Calculated properties

According to LDA, tetragonal BeLiAs in P4/nmm (uniaxial strain ε = +2% along [100]) (remark: without LO-TO splitting) has a highest zone-center phonon frequency of 564 cm-1.
According to GGA-PBEsol, hexagonal tantalum phosphide (TaP) in P-6m2 (remark: without LO-TO splitting) has a highest zone-center phonon frequency of 367 cm-1. In experiments on TaP (non-centrosymmetric body-centred tetragonal (NbAs type), I41md), the highest zone-centre phonon is 410.9 cm⁻¹ (single crystal, 300 K, polarized micro-Raman).
At the PET-MAD-S 1.6+D3(BJ) (machine-learned potential) level, tetragonal Zn2CdO3 in I-4m2 (-0.75% (001) biaxial strain) (remark: without LO-TO splitting) shows a highest zone-center phonon frequency of 537 cm-1.
According to MACE-MPA-0 (machine-learned potential), rhombohedral ordered Ga0.5Al1.5O3 in R3 (+1.5% (0001) biaxial strain) (remark: without LO-TO splitting) has a highest zone-center phonon frequency of 687 cm-1.
At the rev-vdW-DF2 level, tolbachite (cupric chloride) (remark: without LO-TO splitting) shows a highest zone-center phonon frequency of 289 cm-1.
At the PET-OMat-S (machine-learned potential) level, NiMgZn2 in P4/mmm (on the lattice of NiHgZn2) (remark: without LO-TO splitting) shows a highest zone-center phonon frequency of 187 cm-1.
At the GGA-PBEsol level, hexagonal AgK5Se3 in P-62m (+1.5% (0001) biaxial strain) (remark: without LO-TO splitting) shows a highest zone-center phonon frequency of 165 cm-1.
According to PET-OMat-S (machine-learned potential), an ultrathin sheet of Sb2SeTe2 (remark: without LO-TO splitting) has a highest zone-center phonon frequency of 176 cm-1.
At the GGA-PBEsol level, rhombohedral ordered Si0.5Ge0.5 in R-3m (-0.5% (11-20) biaxial strain) (remark: without LO-TO splitting) shows a highest zone-center phonon frequency of 473 cm-1. Experiment gives Si0.5Ge0.5 (diamond-type random alloy, Fd-3m) a highest zone-centre phonon of 490 cm⁻¹ (film, 300 K, Raman scattering).
According to non-SCC DFTB (tight binding), low cristobalite (silicon dioxide) (remark: without LO-TO splitting) has a highest zone-center phonon frequency of 1179 cm-1. In the lab, it shows a highest zone-centre phonon of 1196 cm⁻¹ (powder, infrared spectroscopy).
At the PET-OMAD-S+D3(BJ) (machine-learned potential) level, trigonal Al2Ag2SSe3 in P3m1 (remark: without LO-TO splitting) shows a highest zone-center phonon frequency of 522 cm-1.
At the GGA-PBEsol level, tetragonal ordered CdS0.5Se0.5 in P-4m2 (remark: without LO-TO splitting) shows a highest zone-center phonon frequency of 251 cm-1.